Formula, Space group, Case, measured, Method, Remark, Result
SrCa2Cr3Ni3P6, F222, at 6 GPa, -, LDA, -, "near-Fermi-level density of states (DOS, window half-width ≈ 0.4 eV) 0.608 states/eV per atom"
η-AuSn4, Ccce, +2.4% uniaxial deformation along [100], -, PBEsol, doubtful, energy relative to the unstrained structure 2.282 meV per atom
SrPtS2O, Cmcm, -, -, r2SCAN+rVV10, -, harmonic average of the effective mass of holes over crystal directions 1.970 mₑ
Pb4Sn3S7, Imm2, -1.5% uniaxial strain along [100], -, r2SCAN, -, volume 25.6 Å3/atom
wurtzite ZnPo, -, (0001)-plane biaxial strain: +3%, -, r2SCAN, -, energy relative to the unstrained structure 14.63 meV per atom; direction-averaged in-plane stress σip (positive for tension) 2.317 GPa
In7P3As3Sb, Imm2, -, -, MACE-MPA-0 (machine-learned potential), -, bulk modulus K 56 GPa
Cd2LaAuTe4, P2/m, -, -, TASK, -, "near-Fermi-level density of states (DOS, window half-width ≈ 0.2 eV) 0.100 states/eV per atom"
ordered CdS0.8Se0.2, I4/m, +1% uniaxial deformation along [001], -, MACE-MPA-0 (machine-learned potential), -, volume 21.5 Å3/atom
AgBi3S5, C2/m, +1.5% biaxial strain in the (100) plane, "unstrained AgBi3S5 (C2/m): volume = 24.56 Å³/atom (293 K, diffraction)", r2SCAN, -, volume 25.4 Å3/atom
Co2Cu4AgAl, Pmm2, -, -, MACE-MPA-0 (machine-learned potential), -, volume 12.6 Å3/atom
Y4HfZr3O14, R-3m, +1.5% biaxial strain in the (0001) plane, -, PET-OMat-S (machine-learned potential), -, volume 13.6 Å3/atom
IrCo3Ni, Imm2, (010)-plane biaxial strain: +2%, -, PET-OMat-S (machine-learned potential), -, volume 11.9 Å3/atom
HgMoO4, P2/c, -, -, PBEsol, -, calculated Eg 1.55 eV
akimotoite (MgSiO3), R-3, (11-20)-plane biaxial strain: +1.5%, -, TASK, -, median of the energy distribution of optical transitions 16.20 eV
Nb4ZnSnC2, P-6m2, -, -, PET-OMat-S (machine-learned potential), -, bulk modulus K 148 GPa
ordered Cd0.25Hg0.75S, R3m, -, -, r2SCAN, -, volume 26.0 Å3/atom
PuSe2, P4/nmm, (001)-plane biaxial strain: +0.5%, -, MACE-MPA-0 (machine-learned potential), -, energy relative to the unstrained structure 0.539 meV per atom; direction-averaged in-plane stress σip (positive for tension) 0.740 GPa
W2Mo2S2Te5Se, Cm, (001)-plane biaxial strain: +1.5%, -, r2SCAN+D3(BJ), -, harmonic average of the effective mass of holes over crystal directions 1.397 mₑ; energy relative to the unstrained structure 5.664 meV per atom; direction-averaged in-plane stress σip (positive for tension) 2.605 GPa
Zr6C2O, P42/mnm, -, -, PBEsol, without LO-TO splitting, ω_max(Γ) 603 cm^-1
BeCd3S4, I-42m, +2% uniaxial deformation along [110], -, TASK, -, harmonic average of the effective mass of holes over crystal directions 0.533 mₑ
Nb2TiWC4, P3m1, -, -, r2SCAN, -, ρ_calc 7.592 g cm⁻³; mean nearest-neighbour distance 2.069 Å; unit cell dimension a 3.606 Å; cell length c 9.041 Å; mean distance d_avg of the 4 nearest atoms from the W site 2.096 Å
ZnPdAg3, Cm, -, -, HSE06, -, calculated Eg 0.00 eV
ordered Cd0.6Mg0.4Te, R3m, -, -, PBEsol, -, harmonic average of the effective mass of holes over crystal directions 0.247 mₑ
SnSSe, P63mc, -, -, LDA+SOC, -, harmonic average of the effective mass of holes over crystal directions 0.486 mₑ
CsRbSnI6, I-4m2, -, -, LAK, doubtful, calculated Eg 0.46 eV
Pd5ZnBi, P4/mmm, -, -, r2SCAN, -, volume 17.1 Å3/atom
GdPd2Ga3, P6/mmm, -, -, HSE06, -, lowest Γ-point phonon frequency excluding acoustic modes (imaginary reported as negative) 50.51 cm^-1
K2AuAgTe2, C2/m, -, -, PBEsol, -, electron effective mass 0.33 mₑ
RbNdO2, R-3m, -, "a = 3.638, c = 19.58 Å (diffraction)", PBEsol, -, unit cell dimension a 3.581 Å; cell length c 19.37 Å; ρ_calc 6.059 g cm⁻³; mean nearest-neighbour distance 2.509 Å
Mo3WTi2C6, P-3m1, -, -, PBEsol, -, bulk modulus K 333 GPa
SnY4S7, P-3m1, -, -, M06-HF, -, "calculated direct gap Eg,dir 6.000 eV"
TaNbInGe, P-3m1, -, -, PBEsol, without LO-TO splitting, ω_max(Γ) 308 cm^-1